DFT results

PBE+D3(BJ) predicts that ice VIII (H$_{2}$O) (No. 141) has a lattice parameter a of 4.700 Å, a c of 6.768 Å, a D$_{calc}$ of 1.601 g/cc and an average nearest-neighbor distance of 0.991 Å. Experiment gives H2O (I41/amd) a = 4.8, c = 6.99 Å (ice VIII, 110 K, metastable at atmospheric pressure) and a density of 1.5 g/cm³ (ice VIII, 110 K).
PBEsol gives La3 N3 O4 Ti2 (No. 119) a hole effective mass m$_{h}$* harmonically averaged over directions of 0.566 mₑ.
HSEsol predicts that argutite (GeO$_{2}$) has a calculated electronic band gap of 3.61 eV. When GeO2 (P42/mnm) is measured, the band gap is 4.68 eV (rutile).
PBE+D3 gives As3 In4 P1 (No. 160) (under 2 GPa) an average volume per atom of 27.4 A^3/atom.
MACE-MPA-0 (machine-learned potential) predicts that Ge1 O3 Ti1 (No. 221) has an arithmetic mean of the Voigt and Reuss shear moduli of 59.92 GPa, a VRH-averaged elastic modulus E of 159.5 GPa, an elastic tensor component C$_{11}$ of 271.9 GPa, an elastic tensor component C$_{12}$ of 99.65 GPa, an elastic tensor component C$_{44}$ of 46.83 GPa and a Voigt-Reuss-Hill Poisson ratio ν$_{VRH}$ of 0.331.
PBE gives Mn1 Na2 Sb2 Zn1 (No. 115) an average volume per atom of 24.5 A^3/atom.
PBEsol predicts that GeSi7 (Cm) (+2.4% biaxial strain in the (001) plane) has a total energy per atom referenced to zero strain of 12.94 meV/atom and an average in-plane stress (tensile positive) of 4.122 GPa.
PET-OMat-S (machine-learned potential) gives Cu1 Fe1 O1 S1 (No. 6) (remark: doubtful: it relaxed to a cell whose proportions differ from the given one's by over 8%) an average volume per atom of 14.6 A^3/atom. When Cu1 Fe1 O1 S1 (P4/nmm) is measured, the volume is 15.78 Å³/atom (296 K, diffraction).
PET-OMat-S (machine-learned potential) gives Li4 Nb1 O4 (No. 87) an average volume per atom of 11.0 A^3/atom.
LDA+SOC predicts that Mo2 N3 Nb1 (No. 174) (+1.5% uniaxial deformation along [0001]) has an electronic DOS in a window of about ±0.2 eV centered on the Fermi energy of 0.798 states/eV per atom.
PBEsol gives Al2 Ga1 N3 (No. 156) (-3% (0001) biaxial strain) an effective mass of electrons of 0.30 mₑ.
PBE gives h-MgO (+1.5% uniaxial deformation along [0001]) an average volume per atom of 11.4 A^3/atom. In experiments on unstrained MgO (Fm-3m), the volume is 9.35 Å³/atom (300 K, diffraction).
PBEsol gives Ba1 O6 Pb1 Sn2 (No. 38) (remark: doubtful) a hole effective mass m$_{h}$* harmonically averaged over directions of 1.367 mₑ.
PBE+D3(BJ) gives PTaBr8 (P2/m) (remark: doubtful: the gap is so narrow that the bands may be inverted) a hole effective mass m$_{h}$* harmonically averaged over directions of 1.184 mₑ.
PBE+U predicts that Bi1 Gd8 Sb5 (No. 82) has a net spin moment of 4.43 μB per atom.
r²SCAN gives Al1 As1 In1 P1 (No. 6) (+3% uniaxial deformation along [010]) a hole effective mass m$_{h}$* harmonically averaged over directions of 0.252 mₑ, a total energy per atom referenced to zero strain of 6.672 meV/atom and a uniaxial stress (+ tensile, − compressive) of 2.920 GPa.